Calculated properties

At the DFT (r2SCAN) level, Cd5 N8 W2 Zn1 (space group P1) shows a volume of 15 Å³ per atom.

According to r²SCAN+rVV10, Al2 Co1 Ni2 Ti1 (010) (space group Amm2) (thickness t = 8.1 Å) has a vacuum work function of 4.7 eV.

At the PET-OMat-S (machine-learned potential) level, a neutral V_Si center (site 7 of 9) in ordered Ge0.25Si0.75 (space group P3m1) (36-atom simulation cell, Si-rich chemical potentials) shows an E_f of 3.3 eV.

At the DFT (PBEsol) level, Ba1 Bi1 Ca2 N1 (space group P4/mmm) (remark: doubtful) shows a G_VRH of 36.13 GPa, a Hill-averaged Young's modulus of 87.11 GPa, a Poisson's ratio (Hill) of 0.206, a longitudinal sound velocity vl (polycrystalline) of 4.226 km/s, a S-wave velocity of the polycrystalline material of 2.573 km/s and a ΘD (elastic) of 282.7 K.

At the DFT (r2SCAN) level, a neutral V_N center (next to 3 Hf and 3 Nb) in Hf2 N5 Nb1 Zr2 (space group R3m) (40-site supercell, all Δμ = 0 relative to the elemental phases) shows an E_f of 2.4 eV.

At the MACE-MPA-0 (machine-learned potential) level, the (110) surface of zinc-blende AlAs (space group F-43m) (4.0 Å film) shows a surface energy of 0.6 J m-2.

At the HSE06@PBE level, Ge2 Si3 Sn1 (010) (space group Imm2) (H-terminated 6.0 Å slab) shows a computed E_gap of 1.7 eV.

At the DFT (PBEsol) level, the (100) surface of In4AlAs5 (space group I-4m2) (4.3 Å film) shows an E_vac − E_CBM of 3.7 eV.

At the DFT (PBE) level, Co1 Ge1 Pt1 Si1 (100) (space group P2_1) (thickness t = 14.4 Å) shows a vacuum work function of 4.7 eV.

At the DFT (PBEsol) level, a film, in (0001) orientation, of Hf1 Sn2 (roughly 13 angstroms thick) shows a vacuum work function of 3.9 eV.

At the PBE0@PBE level, a neutral Se_S center in S1 Se1 W1 (space group P-6m2) (24-atom simulation cell) shows a computed largest spacing between adjacent energy levels near the Fermi level of 1.969 eV and a computed energy gap between occupied and unoccupied states of 1.969 eV. When S1 Se1 W1 (P3m1) is measured, the optical gap is 1.89 eV (film, 1 layer, 4 K, reflectance contrast and photoluminescence).

According to HSEsol, a neutral V_Cd center in ordered Cd0.5Zn0.5S (space group P3m1) (36-atom simulation cell) has a computed largest spacing between adjacent energy levels near the Fermi level of 1.911 eV, a computed energy gap between occupied and unoccupied states of 0.192 eV and a largest local spin magnetic moment μ_spin of 0.282 μB.

At the DFT (r2SCAN) level, Mg4Sn3SiN8 (space group R3m) shows a ΔEf of -0.5 eV atom⁻¹.

At the PET-MAD-S 1.6 (machine-learned potential) level, Mo3 Re1 S5 Se3 (space group Pm) (remark: doubtful: it includes the strain energy of another functional's geometry) shows a ΔEf of -0.7 eV atom⁻¹.

According to DFT (PBE), Ba1 O6 Sr1 Zr2 (space group Cmmm) has a volume of 15 Å³ per atom.

According to DFT (PBE), Cd1 Se1 (11-20) (space group P6_3/mmc) (thickness t = 6.1 Å) has a ⟨dNN⟩ of 2.563 Å, an extent of the slab's atomic coordinates along the surface normal of 4.839 Å and a shortest nearest-neighbor distance of 2.551 Å.

At the DFT (PBE) level, ordered W0.5Mo0.5N (11-20) (space group P3m1) (thickness t = 8.7 Å) (remark: doubtful: it includes the strain energy of another functional's geometry) shows a surface energy of 1.3 J m-2.

According to DFT (PBEsol), ordered Ta0.5Nb1.5O5 (space group P1) has a volume of 12 Å³ per atom.

According to DFT (r2SCAN), a neutral Ti-on-Ag antisite in Ti2Ag (space group I4/mmm) (under +2% of biaxial strain in the (001) plane, 27-atom cell) has a D(E) averaged from about 0.4 eV below to about 0.4 eV above EF of 0.767 states/eV per atom.

At the DFT (PBEsol) level, Te substituting for As in In5PAs4 (space group I-4) (8.33% Te) shows a computed energy gap between occupied and unoccupied states of 0.000 eV.

According to PBEsol+D3(BJ), Cd1 Se3 Zn2 (010) (space group Imm2) (thickness t = 18.7 Å) has a computed E_gap of 1.5 eV.

According to rVV10, Ge2Ga2Te5 (space group P-3m1) has a volume of 29 Å³ per atom.

According to DFT (PBE), Cr1 Mo3 N4 (10-10) (space group P-3m1) (thickness t = 9.8 Å) (remark: doubtful) has a computed E_gap of 0.0 eV.

According to DFT (PBE), a film, in (001) orientation, of Mn1 S1 (~12 Å thick, outermost Mn replaced by Cd) has a net magnetization of 1.3 μB per atom.

According to DFT (PBEsol), the (010) surface of TiO2-II (space group Pbcn) (5.5 Å film) has an E_vac − E_CBM of 4.6 eV. In experiments on TiO2 (phase not stated), the electron affinity is 4.2 eV (approximate, solar cell photoanode).

According to DFT (PBE), a Te_Sb center (next to 1 Cu and 3 Mg) in Cu1 Mg1 Sb2 Sr1 (space group P3m1) (1 of 12 replaced) (remark: doubtful: it includes the strain energy of another functional's geometry) has an energy of substitution of -1.4 eV.

According to PET-OMat-S (machine-learned potential), C4 Mo1 Si3 (11-20) (space group P3m1) (thickness t = 4.6 Å) has a surface energy of 2.2 J m-2.

At the PET-MAD-S 1.6 (machine-learned potential) level, the (11-20) surface of MgHgZnTe3 (space group P3m1) (6.7 Å film) shows a surface energy of 0.3 J m-2.

At the PET-OMAD-S (machine-learned potential) level, As3 Ga2 In2 Sb1 (space group Cm) shows a ΔEf of -0.2 eV atom⁻¹.

At the DFT (LDA) level, C3 Nb1 Ta2 (001) (space group Immm) (thickness t = 18.9 Å) shows a D(E) averaged from about 0.2 eV below to about 0.2 eV above EF of 0.375 states/eV per atom.

At the vdW-DF level, Ag3 Zn1 (111) (space group Pm-3m) (thickness t = 9.2 Å) shows a surface energy of 0.8 J m-2.

According to DFT (r2SCAN), ordered CdSe0.5S0.5 (space group P-4m2) has a volume of 27 Å³ per atom.